Calculated properties

PBE run on KTaO3 in Pm-3m, cubic, [111] axis strained uniaxially by -1.5% (remark: without LO-TO splitting) finished: top zone-centre optical mode = 520 1/cm [observed: unstrained KTaO3 (Pm-3m): highest zone-centre phonon 546 cm⁻¹ (single crystal, 300 K, hyper-Raman scattering)]